* CSi9 (I-4): DFT-HSE06 computed band gap 1.35 eV
* Ag2CaSn3 (P6/mmm): DFT-HSE06 energy of formation -0.14 eV/atom
* fluorite-type AuIn2, +0.75% uniaxial deformation along [110]: revTPSS density of states within about 0.2 eV of the Fermi level 0.338 states/eV per atom, mean Fermi velocity 11.93 10⁵ m/s, energy relative to the unstrained cell 0.046 meV/atom, uniaxial stress, positive in tension 0.220 GPa
* HfAg2 (P6/mmm): DFT-r2SCAN density 11.91 g/cm³, mean distance to the nearest neighbour 2.766 Å, lattice constant a 4.728 Å, lattice constant c 2.839 Å, mean distance from the Ag site to its 3 nearest neighbours 2.730 Å
* STeTi (P6_3mc): HSEsol computed band gap 0.00 eV
* Pt3S4SeTe (Cm): r²SCAN+D3(BJ) (remark: doubtful: the gap is so narrow that the bands may be inverted) mean electron mass 0.32 m_e
* Ca2PtSe (R-3m): PET-OMat-S+D3(BJ) (machine-learned potential) elastic constant C44 41.54 GPa, Poisson's ratio (Hill average) 0.265, longitudinal speed of sound in a polycrystal 3.912 km/s, transverse speed of sound in a polycrystal 2.214 km/s, elastic Debye temperature 251.8 K
* CGa2LaMo2 (P4/mmm), constrained to the LaMo2Si2C lattice: PET-OMAD-S (machine-learned potential) lowest optical phonon at the zone centre (negative if imaginary) 118.9 cm⁻¹
* OTi (P-62m): GFN1-xTB (tight binding) volume 10.1 Å³/atom; vs experiment: OTi (Fm-3m): volume 9.11 Å³/atom (diffraction)
* GeSb3 (R-3m): MACE-MPA-0 (machine-learned potential) elastic constant C11 68.26 GPa, elastic constant C12 33.48 GPa, elastic constant C13 24.36 GPa, elastic constant C33 37.54 GPa, elastic constant C44 -6.37 GPa, highest zone-centre vibration of the computed cell 161.0 cm⁻¹
* PbSiO3 (Pm-3m): DFT-r2SCAN (remark: without LO-TO splitting) top optical phonon 562 cm-1
* F6InSbV (P3): DFT (LDA) largest spin moment on one atom 2.293 μB
* Ba2SiS4 (P21/m): DFT-HSE06 computed band gap 4.10 eV
* N2Y (C2/c): DFT-r2SCAN energy of formation -0.98 eV/atom
* ordered GeSe0.5Te0.5 (R3m): r²SCAN+rVV10 lattice constant a 3.941 Å, lattice constant c 23.93 Å, density 5.446 g/cm³, mean distance to the nearest neighbour 2.680 Å
* AlGa2P2Sb (Cm): TASK hole mass (harmonic mean over directions) 0.296 m_e